Computed values

| Crystal | Symmetry | Theory | Volume [Å3/atom] | lab value |
|---|---|---|---|---|
| ordered K₀.₅Li₀.₅AlS₂ | I4̄, tetragonal | r2SCAN meta-GGA | 22.6 | - |
| intermetallic Gd₂Pd₅Ag | P4/mmm, tetragonal | r2SCAN meta-GGA | 17.7 | - |
| CaPbBr₄ (calcium lead bromide) | C2/m, monoclinic | r2SCAN+rVV10 | 33.7 | - |
| KLi₂LaF₆ (potassium lithium lanthanum fluoride) | Fm3̄m, cubic | HSE06 hybrid DFT | 11.1 | - |
| ScTiRh2Ge2 | Pnma | r2SCAN meta-GGA | 15.9 | - |
| CsCa(CO₃)F | P6̄2m, hexagonal | r2SCAN meta-GGA | 16.2 | volume = 16.19 Å³/atom (293 K, diffraction) |
| Li₅Al₃Mo₂O₁₀ (lithium aluminum molybdenum oxide) | Pc, monoclinic | r2SCAN+U | 10.1 | - |
| Hg₃Te₂Br₂ | I2₁3, cubic | r2SCAN+D4 | 32.0 | volume = 31.01 Å³/atom (diffraction) |